Computed values

When AlN (F-43m) is measured, the highest zone-centre phonon is 646 cm⁻¹ (film, infrared spectroscopic ellipsometry). At the DFT-PBEsol level, zinc blende aluminium nitride (remark: without LO-TO splitting) shows a highest optical phonon frequency at Γ of 657 cm-1. According to revPBE, MgSSeZn [P3m1] has a direction-averaged hole mass m_h (harmonic mean) of 0.500 m_0. According to DFT-PBEsol, As2GaIn [R-3m] has a second-order elastic constant C13 of 68.82 GPa, a second-order elastic constant C33 of 92.01 GPa, a second-order elastic constant C44 of 44.16 GPa, a polycrystalline Poisson's ratio ν (Hill average) of 0.355, a polycrystalline longitudinal sound velocity of 4.024 km/s and a polycrystalline transverse sound velocity of 1.909 km/s. According to SevenNet-l3i5+D3(BJ) (machine-learned potential), indium monophosphide (+2.4% uniaxial strain along [111]) has a strain-induced change in total energy of 4.785 meV/atom and an axial stress under uniaxial loading (tensile positive) of 2.499 GPa. Experimentally, ZnS (F-43m) has a bulk modulus of 77 GPa (zincblende, low-temperature limit). At the AM05 level, zinc blende ZnS shows a bulk elastic modulus of 75 GPa. At the DFT-PBEsol level, BInN2 [P-4m2] (-1% biaxial strain in the (110) plane) shows a Hill shear modulus of 114.4 GPa, a modulus of elasticity (Hill average) of 294.4 GPa, a strain-induced change in total energy of 2.408 meV/atom, an average in-plane stress (σ_xx + σ_yy)/2 (tensile > 0) of -3.748 GPa and a polycrystalline Poisson's ratio ν (Hill average) of 0.286. At the DFT-PBEsol level, ZrTiN2 [P-6m2] shows a density of 6.575 g/cc, an average nearest-neighbor distance ⟨d_NN⟩ of 2.175 Å, an a-axis length of 3.045 Å, a cell length c of 5.255 Å and an average Zr-site bond length (6 nearest neighbors) of 2.237 Å. In the lab, unstrained C (diamond, Fd-3m) shows a band gap of 5.5 eV (bulk). According to DFT-PBE, carbon [Fd-3m] (+1.6% biaxial strain in the (001) plane, other dimensions held) has a calculated band gap E_g of 3.70 eV. According to DFT-PBEsol, L12 ScAl3 [Pm-3m] (at 2.5 GPa) has a lowest zone-center optical phonon frequency (negative if imaginary) of 251.6 cm-1, an electron-phonon coupling constant λ of 0.182 and a mean free path of electrons at 300 K of 24.16 nm. According to DFT-PBEsol, Al2InP2Sb [I-4m2] has a lowest zone-center optical phonon frequency (negative if imaginary) of 66.46 cm-1, an average lattice thermal conductivity at 300 K of 23.78 W m⁻¹ K⁻¹, a κ_L perpendicular to c at 300 K of 27.69 W m⁻¹ K⁻¹ and an orientation-averaged phonon thermal conductivity at 300 K for isotopically pure material of 24.03 W m⁻¹ K⁻¹. According to DFT (LDA), Al2CuRh [P4/mmm] (remark: without LO-TO splitting) has a highest optical phonon frequency at Γ of 378 cm-1. According to DFT-PBEsol, rock salt lead monoselenide [Fm-3m] (-1.5% biaxial strain in the (111) plane, other dimensions held) has an average nearest-neighbor distance ⟨d_NN⟩ of 3.017 Å, a distance from lead to the closest atom in its first coordination shell of 3.017 Å and a maximum distance from Pb to its first-shell neighbors of 3.017 Å.